Simulation summary

Crystal  Symmetry  Case  Method  Remark  Result  expt.
monoclinic Ti₂NbVN₄  C2/m  +2.4% biaxial strain in the (001) plane  DFT-PBEsol  -  first-shell Ti bond distance (max.) 2.177 Å; strain perpendicular to the (001) plane -1.463 %  -
trigonal RhCuAl  P3m1  -  DFT (LDA)  -  electronic density of states at the Fermi level N(E_F) 0.439 states/eV per atom; Fermi-surface average of v_F 5.683 10⁵ m/s  -
Ta₄SeO  -  2D sheet  DFT-PBEsol  doubtful  electron work function 3.8 eV  -
monoclinic Cd₂InAl₃O₈  Cm  -  MACE-MPA-0 (machine-learned potential)  -  lowest q = 0 optical phonon frequency ν_opt (minus sign if imaginary) 74.08 cm^-1  -
alpha-MnTe  P6₃/mmc  -  MACE-MPA-0 (machine-learned potential)  -  formation energy per atom -0.1 eV atom⁻¹  formation enthalpy -111.3 kJ/mol (powder, 298 K, calorimetry)
hexagonal ordered In₀.₅Ga₀.₅Se  P6̄m2  -  PBE+D3(BJ)  -  conduction-band effective mass 0.08 m0  -
Sc4AlN5  R-3m  -  PET-OMAD-S (machine-learned potential)  -  formation energy per atom -1.9 eV atom⁻¹  -
orthorhombic YSc₃InN₅  Cmmm  -  r2SCAN+rVV10  doubtful: it includes the strain energy of another functional's geometry  formation energy per atom -1.7 eV atom⁻¹  -
SnSi6C7  R3m  +1.2% uniaxial strain along [0001]  GFN1-xTB (tight binding)  -  calculated direct gap E_g,dir 2.689 eV  -
rhombohedral ordered Sc₀.₅Al₀.₅N  R3m  +0.75% biaxial strain in the (10-10) plane  DFT-PBEsol  -  strain perpendicular to the (101̄0) plane -0.622 %  -
tetragonal MgLaScO₄  I4mm  at 2 GPa  DFT-PBEsol  -  cell length a 3.784 Å; unit-cell parameter c 11.69 Å; density 5.404 g cm⁻³; mean distance to the closest neighbouring atom 1.969 Å; shortest Sc–neighbor distance in the first coordination shell 2.009 Å; first-shell Sc bond distance (max.) 2.009 Å  -
monoclinic NaLiAl₂O₄  C2/m  -  DFT-PBEsol  -  shortest Al–neighbor distance in the first coordination shell 1.907 Å; first-shell Al bond distance (max.) 1.952 Å  -